Calculated properties

Compound & Space group & Case & Functional & Remark & Result & measured \\
\hline
MgB$_4$O$_7$ (magnesium tetraborate) & Cmcm & (210) surface plane, terminated by O (out of B$_3$O$_6$), with BO, B$_2$O$_3$ (out of B$_3$O$_6$), Mg, BO$_3$ (out of B$_3$O$_6$), BO, B$_3$O$_5$ (out of B$_3$O$_6$) and Mg beneath, from the bulk band edges & r2SCAN & - & CBM depth below vacuum 0.89 eV & - \\
ordered BeTe$_{0.5}$Se$_{0.5}$ & I$\bar{4}$2d & - & r²SCAN with HSE06 band edges & - & Fermi-level limit for hole doping measured upward from the top of the valence band -0.67 eV; depth of the n-type pinning level below E$_C$ 0.51 eV & - \\
Ba$_2$NH (barium nitride hydride) & R$\bar{3}$m & substitutional Si on the N site & r²SCAN with HSE06 band edges & - & number of unpaired spins in charge state +2 1; number of unpaired spins in charge state +1 0.00; number of unpaired spins in charge state -1 0.00 & - \\
Si$_3$C & P$\bar{4}$m2 & - & r2SCAN & - & minimum silicon–carbon bond distance d$_{min}$ 1.99 Å; Si–Si nearest-neighbor distance 2.27 Å & - \\
ordered In$_{0.25}$Al$_{0.75}$As & P$\bar{4}$3m & substitutional O on the As site, at the chemical potential limit most favorable to the defect & r²SCAN with HSE06 band edges & - & energy of formation for net charge +1 with the electron chemical potential at the VBM 1.95 eV; energy of formation for net charge 0 with the electron chemical potential at the VBM 3.15 eV; energy of formation for net charge -1 with the electron chemical potential at the VBM 4.02 eV & - \\
ordered ZnSe$_{0.75}$S$_{0.25}$ & P$\bar{4}$3m & S-on-Zn antisite & r²SCAN with HSE06 band edges & - & (−/2−) charge transition level above the VBM 1.71 eV; (−/2−) charge transition level below the CBM 0.87 eV & - \\
Ga0.622Al0.378Sb & F-43m & random alloy & HSE06 & - & band gap from the valence band maximum to the conduction band edge near k = (0.39, 0.39, 0.39) 1.38 eV; band gap from the valence band maximum to the conduction band edge near k = (0.89, 0, 0) 1.52 eV & - \\
C8H7CoNO5 & P-1 & - & r²SCAN+rVV10 & - & overall nucleus-to-nucleus thickness of the 2D sheet 5.30 Å; centre-to-centre layer separation in the crystal 4.65 Å; distance of closest approach between atoms of different layers 1.76 Å & - \\
(010)-oriented ZnTi$_3$O surface & Cmcm & terminated by 2 Zn, with 2 Ti beneath and, on the other side, terminated by 2 Ti, with Ti beneath & r2SCAN & - & γ$_{avg}$ 2.28 J/m²; average tensile surface stress (τ$_{11}$ + τ$_{22}$)/2 2.9 N/m & - \\
post-perovskite MgGeO3 & Cmcm & Mg on Ge's site & r²SCAN with HSE06 band edges & further charges may be stable & ZPL energy for electron capture by the -1 charge state 2.89 eV; lattice relaxation energy for electron capture by the -1 charge state 1.44 eV; mean phonon energy of the q → q − 1 electron-capture transition with q = -1 66 meV; Huang–Rhys factor (lower bound) for electron capture in the -1 charge state 21.9; configuration-coordinate crossing-point barrier for electron capture by the -1 charge state 0.36 eV; peak photon energy emitted if electron capture by the -1 charge state is radiative 1.44 eV & - \\
(010)-oriented Zn$_2$CuY$_2$ surface & C2/m & Zn2CuY2-terminated, with Zn2CuY2 beneath & r2SCAN & - & vacuum work function 3.68 eV & - \\
Sn$_6$Ir$_4$Ba & I$\bar{4}$2m & neutral Ba vacancy, at the Ba-rich extreme & r2SCAN & - & ΔE$_f$ 2.39 eV & - \\
ZnBa$_2$N$_2$ & I4/mmm & interstitial H atom & r²SCAN with HSE06 band edges & - & (+/0) charge transition level above the VBM 1.26 eV; donor ionization energy (+/0) 0.01 eV & - \\
SnF$_4$ (tin(IV) fluoride) & Ccce & - & r²SCAN+rVV10 & - & layer exfoliation energy 15.4 meV Å⁻²; E$_{exf}$ per atom 36 meV/atom; exfoliation energy from a more stable stacking 18.4 meV Å⁻²; ionisation energy I of the free-standing layer 10.49 eV & - \\
Sr3Ga2P4 & C2/c & - & r2SCAN & - & ΔH$_f$ -1.05 eV atom⁻¹ & - \\
Mg2GeO4 & Fd-3m & - & r2SCAN & - & minimum germanium–oxygen bond distance d$_{min}$ 1.78 Å; minimum magnesium–oxygen bond distance d$_{min}$ 2.06 Å & - \\
Zr(SeO$_3$)$_2$ (zirconium selenite) & P2$_1$/c & (011) surface plane, O-terminated, with Se and O beneath & r2SCAN & - & outward relaxation of surface O atoms relative to the slab center -0.25 Å & - \\
(103)-oriented Pd$_5$Ni surface & P4/mmm & Pd5Ni-terminated, with Pd5Ni beneath & r2SCAN & - & outward relaxation of surface Pd atoms relative to the slab center -0.01 Å; outward relaxation of surface Ni atoms relative to the slab center -0.05 Å & - \\
(311)-oriented Ga$_2$In$_5$Mg$_5$ surface & C2/m & Ga2In5Mg5-terminated, with Ga2In5Mg5 beneath & r2SCAN & - & vacuum work function 3.77 eV & - \\
(101)-oriented Pt$_2$MgCa$_2$ surface & Immm & terminated by a half layer of Mg, with Ca beneath & r2SCAN & - & surface energy 1.04 J/m² & - \\
Li$_2$Ti$_6$O$_{13}$ (lithium hexatitanate) & C2/m & interstitial H atom & HSE06 & - & (+/0) charge transition level above the VBM 3.96 eV; donor ionization energy (+/0) 0.67 eV & - \\
Ca3MgTe4 & P4/mmm & (111) surface, ending in CaTe over CaTe and MgTe, from the bulk band edges & r²SCAN+rVV10 & - & CBM depth below vacuum 2.85 eV & - \\
perovskite calcium titanate & Pnma & O self-interstitial & r²SCAN with HSE06 band edges & By its imaginary polar vibration the perfect crystal would distort at 0 K, and these numbers are for the undistorted form & emission linewidth at 300 K for hole capture by the -2 charge state 0.66 eV & - \\
(010)-oriented orthorhombic Ni$_3$Sb surface & - & terminated by a half layer of Ni, with NiSb beneath & r2SCAN & - & vacuum work function 4.50 eV & - \\
SnCdAg$_2$S$_4$ & I$\bar{4}$2m & Ag vacancy & HSE06 & - & acceptor ionization energy (0/−) 0.09 eV; (0/−) charge transition level below the CBM 1.22 eV & - \\
(130)-oriented Sc$_4$GeS$_2$ surface & Cmcm & ScGe-terminated, with 2 Sc beneath & r2SCAN & - & outward relaxation of surface Ge atoms relative to the slab center 0.06 Å; outward relaxation of surface Sc atoms relative to the slab center -0.28 Å & - \\
rutile TiO2 & P42/mnm & interstitial Mg & DD-RSH-CAM & further charges may be stable & no-phonon line energy for hole trapping by the defect in charge state +1 3.32 eV; relaxation energy for hole capture in charge state +1 1.00 eV; avg. phonon energy (h⁺ capture at q = +1) 86 meV; lower bound on the HR factor for hole capture at charge +1 11.6; classical energy barrier for hole capture by multiphonon emission at charge +1 1.35 eV; PL peak position for radiative hole capture by the +1 charge state 2.32 eV & - \\
PbS (lead sulfide) & Cmcm & - & r²SCAN+rVV10 & - & overall nucleus-to-nucleus thickness of the 2D sheet 2.87 Å; centre-to-centre layer separation in the crystal 5.87 Å; distance of closest approach between atoms of different layers 3.67 Å & - \\
Ti$_3$O & P$\bar{3}$1c & rhodium dissolved at low concentration & r2SCAN & it replaces Ti; with a chemical potential of -0.14 eV for the replaced atom & impurity solution energy relative to its pure element 0.39 eV & - \\
Ag4Bi2O5 & Pnna & (001) surface, ending in Bi2O2 over Ag (out of AgO), O (out of AgO) and 2 O & r2SCAN & - & surface energy 0.41 J/m² & - \\
Ca2CuO3 & Immm & - & r2SCAN & - & volume per atom 12.4 Å^3/atom & volume = 12.56 Å³/atom (diffraction) \\
(101)-oriented Rh$_2$SrF$_{11}$ surface & I4/mcm & F-terminated, with F and F beneath & r2SCAN & - & vacuum work function 8.07 eV & - \\